Computed values

[DFT-PBEsol] MnVInB₂ [C2/m]: ΔE_f = -0.3 eV per atom
[WC] SrAuSi₃ [I4mm], palladium replacing gold, ε_biaxial = +0.75%, strain plane (001) in the ordered-cell basis, doping level 1/9: density of states within about 0.4 eV of the Fermi energy = 0.271 states/eV per atom
[DFT-PBEsol] LiGaSe2, (11-20) film, about 8 Å thick (on the ordered crystal's own axes), with Te for the outermost Se: E_vac − E_CBM = 4.5 eV
[AM05] zinc-blende BP (110) surface, 6.4 Å thin film: E_vac − E_CBM = 5.1 eV
[DFT-PBE] Ti4CN [Cmmm]: density of states within about 0.4 eV of the Fermi energy = 0.567 states/eV per atom
[DFT-PBE] PdCoNi₅AgIn₄ [Pmm2]: magnetization M = 0.1 μ_B/atom
[r2SCAN+D3(BJ)] Mg2Si [Fm-3m], (110) surface, 9.0 Å film: E_vac − E_CBM = 3.2 eV
[SevenNet-0 (machine-learned potential)] Th2SbN2 [I4/mmm], neutral Th interstitial, under -2% of biaxial strain in the (001) plane, 25-atom cell, from the pure elements: formation enthalpy = 2.2 eV
[DFT-PBEsol] Au₆AsPS₆ [R3]: theoretical band gap = 1.4 eV
[hybrid DFT (HSE06)] SnSi₅C₆ [P3m1], phosphorus replacing silicon (site 5 of 5), substitution level 1/15 (remark: doubtful): total magnetization of the cell = 0.500 μB, largest local spin magnetic moment μ_spin = 0.035 μB
[DFT-PBEsol] C15 ScAl₂ (remark: doubtful): density of states within about 0.4 eV of the Fermi energy = 0.546 states/eV per atom
[LDA (VWN)] MoIr3 [Pm-3m], (111) surface, 4.4 Å film: density of states within about 0.2 eV of the Fermi energy = 1.023 states/eV per atom
[PBE+D3(BJ)] InAlS₃ [R32]: theoretical largest eigenvalue gap in the neighborhood of the Fermi level = 1.302 eV, theoretical occupied-unoccupied gap = 1.302 eV
[SevenNet-l3i5 (machine-learned potential)] 2H-SiC [P6₃mc], gallium replacing silicon, substitution level 1/18: substitutional energy = 1.5 eV
[DFT-PBE] Pt₂NiCuAl₄ [Amm2]: lattice parameter along the a axis = 3.152 Å, b-axis lattice constant = 5.928 Å, length of lattice vector c = 11.79 Å, mass density = 9.353 g/cm3, average nearest-neighbour interatomic distance = 2.580 Å, average nearest-neighbor distance around Cu (CN = 14) = 2.795 Å
[GLLB-SC] Bi₃SbTe₆, atomically thin sheet: theoretical band gap = 1.6 eV
[vdW-DF-C09] Ba₂ZrTaO₆ [Cmmm], strontium replacing barium, substitution level 1/6: density of states within about 0.4 eV of the Fermi energy = 0.188 states/eV per atom
[SevenNet-l3i5 (machine-learned potential)] ordered Ta₀.₂₅Nb₀.₇₅NBr [P3m1] (remark: doubtful: it includes the strain energy of another functional's geometry): ΔE_f = -0.5 eV per atom
[DFT-PBEsol] MgGeN₂ (11-20) surface [P3m1], 8.0 Å thin film: theoretical band gap = 0.8 eV; vs experiment: MgGeN2 (Pna21): band gap = 4.28 eV (film, optical transmittance)
[DFT-PBEsol] InAlNSb (11-20) surface [P3m1], 9.7 Å thin film: work function Φ = 4.4 eV
[DFT-PBEsol] β-GaAlO3 [C2/m], (100) surface, 6.0 Å film: E_vac − E_CBM = 4.2 eV
[DFT-PBEsol] ordered Ga₀.₈Al₀.₂Sb [Cm], germanium replacing antimony (site 3 of 5), substitution level 1/15: lattice parameter along the a axis = 7.467 Å, b-axis lattice constant = 4.314 Å, length of lattice vector c = 17.73 Å, average bond length at the dopant site (4 nearest neighbors) = 2.457 Å, volume change per atom = -1.575 %
[PET-MAD-S 1.6 (machine-learned potential)] ordered In₀.₈Ga₀.₂P [Imm2]: volume per atom = 25 A^3/atom
[DFT (LDA)] ordered Mg₀.₅Zn₀.₅GeO₃ [R3], aluminum replacing germanium (site 1 of 2), substitution level 1/8: total magnetization of the cell = 0.975 μB, largest local spin magnetic moment μ_spin = 0.060 μB
[HSE06@PBE] wurtzite CdTe (10-10) surface [P6₃mc], 16.2 Å thin film: E_vac − E_CBM = 4.0 eV; vs experiment: CdTe (cubic, F-43m): electron affinity = 4.28 eV
[DFT (LDA)] CsB₃C₅ [Amm2], neutral cesium interstitial, calculated in a cell of 36 atoms: density of states within about 0.4 eV of the Fermi energy = 0.149 states/eV per atom
[r2SCAN+D3(BJ)] Bi₂Te₃ [R-3m], atomically thin sheet, 3 layers thick: m_h* (harmonic average over directions) = 0.196 m_0
[DFT-PBEsol] InGa4As4Sb [R3m], (11-20) surface, 6.2 Å film: E_vac − E_CBM = 4.8 eV
[DFT-PBE] PbMnCl2I2 [P2/m]: electron effective mass = 1.53 m_0
[DFT (r2SCAN)] Ag₁₁CuSn₄ [Fmm2]: density of states within about 0.4 eV of the Fermi energy = 0.257 states/eV per atom
[DFT-PBEsol] Si (111) surface, slab thickness 6.3 Å, H-passivated: ionization potential = 4.9 eV
[MACE-MPA-0 (machine-learned potential)] Zr₃SiO₈ [P-43m], neutral silicon vacancy, 48-atom cell, μ_i = μ_i(pure element): formation enthalpy = 14.1 eV